Computed values

crystal	space group	case	measured	method	remark	result
In6N4PAs	P3m1	-	-	PBEsol	without LO-TO splitting	highest zone-center phonon frequency 534 cm-1
Ti3AuN	Pm-3m	-	-	r2SCAN+SOC	-	computed band gap 0.00 eV
NbHfN2	No. 194	at the lattice parameters of HfZrN2	-	HSE06	-	computed band gap 0.00 eV
ZnZr	No. 62	-	ZnZr (Pm-3m): volume 18.56 Å³/atom (diffraction)	HSE12s	-	volume 19.0 Å³/atom
Heusler Co2TiGe	-	ε_biax = +1% in the (110) plane	-	PET-OMat-S (machine-learned potential)	-	lowest optical phonon at the zone centre (negative if imaginary) 184.7 cm⁻¹
Pd3Al2	I4/mmm	-	-	PET-OMAD-S (machine-learned potential)	-	lowest optical phonon at the zone centre (negative if imaginary) 97.12 cm⁻¹
Gd2BiO2	I4/mmm	+2% biaxial strain in the (001) plane	-	CHGNet 0.3.0 (machine-learned potential)	-	lowest optical phonon at the zone centre (negative if imaginary) 26.09 cm⁻¹
CdI2-type palladium ditelluride	-	-1% uniaxial strain parallel to [11-20]	unstrained PdTe2 (P-3m1): volume 23.90 Å³/atom (113 K, diffraction)	HSE06	-	volume 24.3 Å³/atom
Zr3B4	No. 71	at the lattice parameters of Ti3B4	-	r2SCAN	-	phonon-limited resistivity at 300 K 11.0 μΩ cm
CdK2SiSe4	No. 121	-	-	r2SCAN	-	lowest optical phonon at the zone centre (negative if imaginary) 36.26 cm⁻¹
In4Sn	C2/m	-	-	AM05	-	density of states within about 0.2 eV of the Fermi level 0.433 states/eV per atom
InAgLi2Cl6	No. 146	-	-	MACE-MPA-0 (machine-learned potential)	-	elastic constant C44 4.69 GPa; Poisson's ratio (Hill average) 0.373; longitudinal speed of sound in a polycrystal 3.292 km/s; transverse speed of sound in a polycrystal 1.482 km/s; elastic Debye temperature 175.8 K
Ni4PdMo	No. 216	-	-	PBEsol	-	density of states within about 0.2 eV of the Fermi level 0.911 states/eV per atom; shear modulus (Hill average) 118.0 GPa; Young's modulus (Hill average) 306.5 GPa; elastic constant C11 389.4 GPa; elastic constant C12 184.9 GPa; elastic constant C44 129.9 GPa
SrMn2Sb2	P-3m1	-	-	HSE12s	not the ground state; doubtful: it relaxed to a cell whose proportions differ from the given one's by over 8%	volume 30.0 Å³/atom
ordered Al0.875Ga0.125P0.375As0.5Sb0.125	No. 6	-	-	PBEsol+D3	-	mean electron effective mass 0.30 m_e
xenon(II) fluoride (XeF2)	No. 139	external pressure of 6 GPa	-	DSH+SOC	-	computed band gap 5.53 eV
Cu5AuAg2	No. 65	-	-	PBEsol	-	density of states within about 0.4 eV of the Fermi level 0.294 states/eV per atom; shear modulus (Hill average) 46.60 GPa; Young's modulus (Hill average) 127.0 GPa; highest zone-centre vibration of the computed cell 221.2 cm⁻¹; energy of mixing from Au3Cu5 and Ag3Cu5 in the Cmmm structure 0.799 meV/atom; Poisson's ratio (Hill average) 0.362
Mg3N2	P63/mmc	+3% biaxial strain in the (0001) plane	-	PBEsol	-	energy relative to the unstrained cell 17.98 meV/atom; mean in-plane stress, positive in tension 7.264 GPa
ordered LiTlS0.5Te1.5	No. 5	ε_biax = -0.5% in the (001) plane	-	PBEsol	-	energy relative to the unstrained cell 0.182 meV/atom; mean in-plane stress, positive in tension -0.192 GPa
Zn2ZrMg	No. 123	-	-	PBEsol	-	resistivity times mean free path, ρλ (mean over directions) 11.78 10⁻¹⁶ Ω m²; resistivity times mean free path, ρλ (in the basal plane) 10.67 10⁻¹⁶ Ω m²; resistivity times mean free path, ρλ (along c) 14.90 10⁻¹⁶ Ω m²; Poisson's ratio (Hill average) 0.284; longitudinal speed of sound in a polycrystal 4.789 km/s; transverse speed of sound in a polycrystal 2.632 km/s
ordered SnSe0.75S1.25	No. 8	-	-	HSE06+D3(BJ)	-	volume 22.9 Å³/atom
Zn4NiLu	No. 187	-	-	PBEsol	without LO-TO splitting	highest zone-center phonon frequency 293 cm-1
AlTi4Mg3	No. 123	-	-	PBEsol	-	volume 17.7 Å³/atom
Zn2SCl2	No. 164	-	-	PBE0	-	computed band gap 3.24 eV